{"formula": "VNbCB", "sg": "R3m", "case": "+2% uniaxial strain along [0001]", "xc": "PET-MAD-S 1.6 (machine-learned potential)", "E_strain [meV atom⁻¹]": 5.075, "axial stress under uniaxial loading (tensile positive) [GPa]": 7.673}
{"formula": "HfSi2C3", "sg": "P3m1", "xc": "LDA", "remark": "doubtful: it includes the strain energy of another functional's geometry", "E_f [eV atom⁻¹]": 0.43}
{"formula": "ScZnInO4", "sg": "R3m", "xc": "r2SCAN+rVV10", "calculated min. direct gap [eV]": 2.317}
{"formula": "Zr2CN", "sg": "R-3m", "xc": "MS2", "N(E) within ~0.2 eV of E_F [states/eV per atom]": 0.244, "Fermi velocity averaged over the Fermi surface [10⁵ m/s]": 8.415}
{"formula": "Ge3Si3N8", "sg": "P-6", "case": "+3% biaxial strain in the (0001) plane", "xc": "PET-MAD-S 1.6+D3(BJ) (machine-learned potential)", "E_strain [meV atom⁻¹]": 28.98, "⟨σ_∥⟩ (tension positive) [GPa]": 13.44}
{"formula": "CaSnF4", "sg": "P21", "xc": "HSEsol", "calculated band gap [eV]": 4.83}
{"formula": "MnFe2PtB2", "sg": "Cmm2", "xc": "SevenNet-l3i5 (machine-learned potential)", "E_f [eV atom⁻¹]": -0.26}
{"formula": "La2CoGeO6", "sg": "P4/mmm", "xc": "PW91+U", "net magnetization [Bohr magnetons per atom]": 0.30}
{"formula": "Cs3Bi", "sg": "P63/mmc", "xc": "PBEsol", "E_f [eV atom⁻¹]": -0.32}
{"formula": "rhombohedral KNbO3", "sg": "R3m", "expt.": "KNbO3 (P4mm): volume = 12.98 Å³/atom (diffraction)", "xc": "PBEsol", "cell volume per atom [Å^3/atom]": 12.8}
{"formula": "Pb2STe", "sg": "R-3m", "xc": "MACE-MPA-0 (machine-learned potential)", "cell volume per atom [Å^3/atom]": 31.3}
{"formula": "Sc3In2N5", "sg": "R-3m", "xc": "PBEsol", "conduction-band effective mass [m0]": 0.60}
{"formula": "CuSn2ZnO4", "sg": "P4mm", "xc": "rVV10", "cell volume per atom [Å^3/atom]": 15.4}
{"formula": "SiGe", "sg": "I-4m2", "case": "+2% uniaxial strain along [110]", "expt.": "Si0.5Ge0.5 (diamond-type random alloy, Fd-3m): highest zone-centre phonon = 490 cm⁻¹ (film, 300 K, Raman scattering)", "xc": "MACE-MPA-0 (machine-learned potential)", "remark": "without LO-TO splitting", "highest optical phonon frequency at Γ [cm^-1]": 411}
{"formula": "SbI3", "sg": "P-31m", "expt.": "SbI3 (R-3): density = 4.92 g/cm³ (290 K)", "xc": "PBE+D3(BJ)", "volumetric mass density [g/cm^3]": 5.148, "mean NN distance [Å]": 3.032, "cell length a [Å]": 7.373, "lattice parameter c [Å]": 6.886, "mean bond length between the Sb site and its 6 nearest neighbours [Å]": 3.032}
{"formula": "Sc2In2Al3N7", "sg": "R3m", "case": "+1.5% biaxial strain in the (0001) plane", "xc": "SevenNet-0 (machine-learned potential)", "cell volume per atom [Å^3/atom]": 10.9}